Iron substituting for cobalt (FeCo) in Co4IrTi (F-43m, No. 216) (1 in 16) was studied in DFT-PBEsol, where its ΔE_sub equals -0.14 eV. Within optB86b-vdW, a (11-20)-oriented surface of Cu2LaNi (R3m, No. 160) (8.2 Å film) is found to have an average DOS within approximately ±0.2 eV of the Fermi level of 0.651 states/eV per atom. Within DFT-PBEsol, platinum substituting for nickel (PtNi) (site 1 of 3) in AuNi3Zr8 (C222, No. 21) (1 in 9) is found to have a ΔE_sub of -1.39 eV. Within DFT (LDA), As2Bi6SbSn3 (C2/m, No. 12) (remark: doubtful: it includes the strain energy of another functional's geometry) is found to have an excess enthalpy over a mechanical mixture of R-3m SnBi2Sb and R-3m SnBi2As of 4.134 meV atom⁻¹. A (001)-oriented surface of scheelite CrErO4 (5.6 Å film) was studied in DFT-HSE06, where its magnetic moment equals 0.67 Bohr magnetons per atom. A neutral Ga-on-Sn antisite (site 2 of 2) in Pd9GaSn2 (I4mm) (24-atom cell) was studied in DFT-HSE06, where its average DOS within approximately ±0.4 eV of the Fermi level equals 0.197 states/eV per atom. Within DFT (LDA), chlorine substituting for sulfur (ClS) (site 2 of 2) in Hf2S4Se2Ta (P-3m1, No. 164) (1 in 16) (remark: doubtful: it includes the strain energy of another functional's geometry) is found to have a ΔE_sub of -0.39 eV. Within PET-OMat-S (machine-learned potential), a neutral Pt vacancy in Pt2AuCu5 (I4/mmm) (32-atom cell, from the pure elements) is found to have an E_form of 1.50 eV. Within HSE06+D3(BJ), a sheet of Hf2Se6Ta (C2/m, No. 12) (1 layer) is found to have an average DOS within approximately ±0.2 eV of the Fermi level of 0.259 states/eV per atom. The (100) surface of MgBeSn2As4 (I-4) (8.7 Å film) was studied in HISS, where its E_vac − E_CBM equals 3.69 eV. ordered Mg0.2Zn0.8Se0.2Te0.1S0.7 (Pm, No. 6) was studied in DFT-r2SCAN, where its V/N equals 21.6 A^3/atom. Within DFT-r2SCAN, SrPdGe3 (I4mm) is found to have a cell parameter a of 4.495 Å and a unit-cell edge length c of 10.23 Å. Measurements on it find a = 4.468 Å (X-ray powder diffraction). Chlorine substituting for oxygen (Cl_O) (site 1 of 2) in Ca2O3V (Immm, No. 71) (1 in 24) was studied in DFT-r2SCAN, where its ΔE_sub equals 5.11 eV. A neutral lanthanum monovacancy (VLa) (4-fold site) in La3O2Sn (I4/mmm, No. 139) (30-atom cell) was studied in r2SCAN+SOC, where its average DOS within approximately ±0.4 eV of the Fermi level equals 0.238 states/eV per atom. Within BLYP, Ca2P3Pd2Pt2 (I-4m2, No. 119) is found to have an average DOS within approximately ±0.2 eV of the Fermi level of 0.409 states/eV per atom. Within DFT-r2SCAN, a (110)-oriented surface of MnMoV2 (Fm-3m, No. 225) (4.2 Å film) is found to have a specific surface energy of 2.95 J m⁻².